crystal; space group; case; theory; remark; result; measured
tetragonal Al2InP2As; I-4m2; -; HSE; -; volume 22.9 Å³ per atom; -
triclinic CdAgLiSiSe3Te; P1; -; r²SCAN; -; calculated E_gap 1.30 eV; -
orthorhombic PbCd2S2Te; Imm2; fixed Cd2HgS2Te cell; GGA-PBEsol; -; lowest Γ-point phonon frequency excluding acoustic modes (imaginary reported as negative) -26.29 1/cm; -
orthorhombic MoNbN; Pmn21; -; r²SCAN; -; E_f -0.66 eV per atom; -
TaAlPt4; F-43m; -; EAM (force field); -; K0 180 GPa; -
triclinic H4MgCdO4; P1; -; GGA-PBEsol; -; "GH 26.59 GPa; polycrystalline Young's modulus (Hill) 71.28 GPa; max. Γ phonon freq. (computed cell) 3659 1/cm; mixing energy relative to H2CdO2 and H2MgO2 in the Cm structure 7.676 meV atom⁻¹; Poisson's ratio (Hill) 0.340; longitudinal wave speed cL in a polycrystal 5.320 km/s"; -
rhombohedral Zn3Hg2Cd2Te7; R3m; -; GGA-PBEsol; -; E_f -0.30 eV per atom; -
tetragonal RbNa2PS4; I-42m; -; r²SCAN+SOC; -; E_f -1.12 eV per atom; -
cubic Ag3AsO4; P-43n; biaxial ε∥ = +3%, (001) plane; DFT-LDA; -; density of states within about 0.4 eV of the Fermi energy 0.309 states/eV per atom; -
orthorhombic AuCuRb2O4; Amm2; -; MACE-MPA-0+D3(BJ) (machine-learned potential); -; E_f -1.02 eV per atom; -
orthorhombic SnSr2O4; Cmce; -; HSE; -; calculated E_gap 4.67 eV; optical gap = 4.6 eV (roughly, at an unstated temperature, by optical absorption)
cubic SnAgSb; F-43m; -; PET-OMat-S (machine-learned potential); without LO-TO splitting; maximum zone-center phonon frequency (no LO-TO splitting) 100 1/cm; -